DFT results

Cr2CoP3 [Pm, monoclinic] by PBE → unit cell dimension a 5.262 Å, cell length b 3.104 Å, length of lattice vector c 17.67 Å, β (conventional cell) 90.20 deg
CrFeO3 [R32, rhombohedral], +1.5% biaxial strain in the (11-20) plane by PBE → unit cell dimension a 5.060 Å, length of lattice vector c 13.88 Å, ρ 5.120 g/cm³, mean distance to the closest neighbouring atom 1.957 Å, minimum first-shell coordination distance d_min of Cr 1.948 Å, maximum first-shell bond length around chromium 2.051 Å [expt.: unstrained CrFeO3 (R-3c): density = 5 g/cm³]
Ru [Fm-3m] by PBE → bulk modulus K 311 GPa [expt.: Ru (hcp, P63/mmc): bulk modulus = 323.4 GPa (powder, 300 K, XRD compression curve to 151 GPa)]
wurtzite AlN [P63mc], +0.8% uniaxial strain along [0001] by MEAM (force field) → energy relative to the unstrained structure 0.501 meV/atom, σ (uniaxial, tension positive) 1.956 GPa
NbSSe, 2D form, +2% biaxial strain in its plane by PW91 → near-Fermi-level density of states (DOS, window half-width ≈ 0.2 eV) 1.010 states/eV per atom, energy relative to the unstrained structure 10.33 meV/atom, average in-plane stress σ2D (+ tensile, − compressive) 2.356 N/m
HfWTi2O8 [Cmmm] by PBEsol (remark: doubtful) → softest optical mode frequency at q = 0 (negative if unstable) 92.45 cm⁻¹
Co2MnNi3O8 [R-3m, rhombohedral] by r²SCAN → net spin moment 0.07 μ_B/atom
2H-WTe2 [P63/mmc], +0.8% biaxial strain in the (0001) plane by HSE06@PBE → calculated band gap 1.17 eV [expt.: WTe2 (6-layer polytype, Pmn21): band gap = 0.03 eV (film, doped, 2 layers, 10 K, ARPES)]
MnB4 [Immm, orthorhombic], spins alternating (110) planes by LDA → average volume per atom 7.0 Å3/atom [expt.: MnB4 (C2/m): volume = 7.33 Å³/atom (diffraction)]
BaTi2ZrO6 [R32, rhombohedral], at 6 GPa by PBEsol → unit cell dimension a 5.514 Å, length of lattice vector c 13.17 Å, ρ 6.039 g/cm³, mean distance to the closest neighbouring atom 2.032 Å, mean Zr-site bond distance (CN = 3) 2.057 Å
NbMoPt4Si6 [Pm, monoclinic], -1% uniaxial strain along [010] by PBEsol → maximum first-shell bond length around silicon 2.717 Å, average lateral strain 0.338 %
HfWAlC [P-6m2, hexagonal], at 2 GPa by PBEsol → average volume per atom 14.3 Å3/atom
In2GaAs3 [I-4m2, tetragonal], -2.4% biaxial strain in the (001) plane, other dimensions held by PBE → energy relative to the unstrained structure 13.27 meV/atom, mean in-plane stress (negative in compression) -3.202 GPa
ScGaAl2N4 [Pm, monoclinic] by revPBE (remark: doubtful: it includes the strain energy of another functional's geometry) → ΔEf -0.97 eV per atom
Mg4AlNbO8 [I-4, tetragonal], +2.25% shear strain between [001] and [100] by PBE → calculated band gap 3.54 eV
TlCuO [P4322] by r²SCAN (remark: doubtful) → ΔEf -0.52 eV per atom
Cs4PbCTe [R3m, rhombohedral] by PET-OMat-S+D3(BJ) (machine-learned potential) → average volume per atom 52.9 Å3/atom
Sc2LuAlO6 [P-6m2, hexagonal] by vdW-DF-cx → calculated minimum direct band gap 3.451 eV
Ge2Sc2O5 [P-3m1] by r2SCAN+rVV10 → average volume per atom 12.8 Å3/atom
Ba2SnTiO6 [P4/mmm, tetragonal], +0.5% biaxial strain in the (110) plane by PBEsol → strain perpendicular to the (110) plane -0.304 %
Cu2ZnGeTe4 [I-42m, tetragonal], +1% biaxial strain in the (001) plane by PBEsol → energy relative to the unstrained structure 1.046 meV/atom, mean in-plane stress (negative in compression) 0.656 GPa
Mg4H2O5 [P-3m1, trigonal] by HSE06@PBE → calculated minimum direct band gap 6.155 eV
Hg2AsI [R3m], -0.8% biaxial strain in the (0001) plane by PBEsol → strain perpendicular to the (0001) plane 0.475 %
Ta2O5 [Pmm2, orthorhombic], +1% uniaxial strain along [001] by r²SCAN → calculated minimum direct band gap 3.161 eV [expt.: unstrained Ta2O5 (Amm2): band gap = 4.0 eV (powder, diffuse reflectance)]